When Al3Ga3As2Sb4 (No. 8) is calculated with DFT (r2SCAN), the formation energy is -0.32 eV/atom. We ran PBE+D3(BJ) on VWS2Te2 (No. 156) and found that its formation energy is -0.55 eV/atom. When alpha-Ga ((100) biaxial strain, ε = +1%) is calculated with DFT (PBE), the mean Fermi velocity is 7.547 10⁵ m/s. We ran MEAM (force field) on rock-salt TiC (Fm-3m) (at 6 GPa) and found that its volume is 10.5 Å³/atom. In experiments on TiC (Fm-3m) at ambient pressure, the volume is 10.13 Å³/atom (diffraction). We ran DFT (PBE) on Hg6TeS2Se3 (No. 5) and found that its formation energy is -0.21 eV/atom. When low cristobalite (SiO2) (uniaxially strained by -2% along [110]) is calculated with PET-OMat-S (machine-learned potential), the volume is 15.0 Å³/atom. When unstrained SiO2 (P41212) is measured, the volume is 14.27 Å³/atom (diffraction). When a freestanding sheet of MoNbS3Se (under an in-plane biaxial strain of +0.5%) is calculated with DFT (PBEsol) (remark: doubtful), the work function is 5.96 eV. We ran DFT (r2SCAN) on GaP (No. 194) (remark: doubtful: it includes the strain energy of another functional's geometry) and found that its formation energy is 0.00 eV/atom. As measured, GaP (F-43m) has a formation enthalpy of -24 kcal/mol (298 K). When tetragonal TiPbO3 is calculated with DFT (PBEsol), the lattice constant a is 3.875 Å, the lattice constant c is 4.207 Å, the density is 7.967 g/cm³, the mean distance to the nearest neighbour is 1.996 Å, the shortest distance from O to its first shell of neighbours is 1.773 Å and the longest distance from O to its first shell of neighbours is 1.970 Å. When it is measured, a = 3.902, c = 4.156 Å (tetragonal perovskite, single crystal, 298 K, neutron diffraction) and the density is 7.9 g/cm³ (single crystal). We ran DFT (PBE) on Pb3AgLa5 (No. 193) ((10-10) biaxial strain, ε = +1.6%) and found that its energy relative to the unstrained cell is 3.467 meV/atom and its mean in-plane stress, positive in tension is 1.049 GPa. When Hf2TiO6 (P-3m1) (on the lattice of Hf2ZrO6) is calculated with DFT (r2SCAN), the calculated smallest direct gap is 2.222 eV. We ran PET-MAD-S 1.6 (machine-learned potential) on HfZnCu2Se4 (No. 121) and found that its elastic constant C44 is 21.17 GPa and its Poisson's ratio (Hill average) is 0.395.